Calculated properties

compound; symmetry; case; functional; remark; calculated E_gap [eV]; expt.
SnRh2Ba2; Immm, orthorhombic; -; r²SCAN+rVV10; -; 0.00; -
In2MoO6; P42/mnm; -; r²SCANh; -; 2.18; -
TmScB2O6; R-3, rhombohedral; -; DFT-HSE06; 4f levels left out; 6.61; -
germanium diarsenide; Pbam, orthorhombic; -; DFT-HSE06; -; 1.26; band gap = 1.06 eV (orthorhombic GeAs2 type)
Y6N5F; C2/m, monoclinic; -; DFT-r2SCAN; -; 0.00; -
AlCd2AgS4; I-42m, tetragonal; -; DFT-HSE06; -; 2.47; -
Sb8Se3; R-3m, rhombohedral; -; r²SCAN+rVV10; -; 0.00; -
SnSrTeO6; P312, trigonal; -; DFT-HSE06; -; 4.59; -
Na2Nb4O11; R3c; -; r²SCANh; -; 4.16; Na2Nb4O11 (C2/c): band gap = 3.6 eV (powder)
Sc2SrF8; C2/m, monoclinic; -; DFT-r2SCAN; -; 6.25; -
Ag2SnTe2Se; Cc; -; DFT-HSE06; -; 0.29; -
Sr2SbH; P4/nmm, tetragonal; -; DFT-HSE06; -; 1.45; -
SrSb4O11; P6322, hexagonal; -; DFT-HSE06; -; 2.59; -
OsLaSi3; I4mm, tetragonal; -; DFT-r2SCAN; -; 0.00; -
SnHgCuAgS4; I-4, tetragonal; -; DFT-HSE06; -; 0.83; -
NbScGe; P4/nmm, tetragonal; no spin; DFT-r2SCAN; -; 0.00; -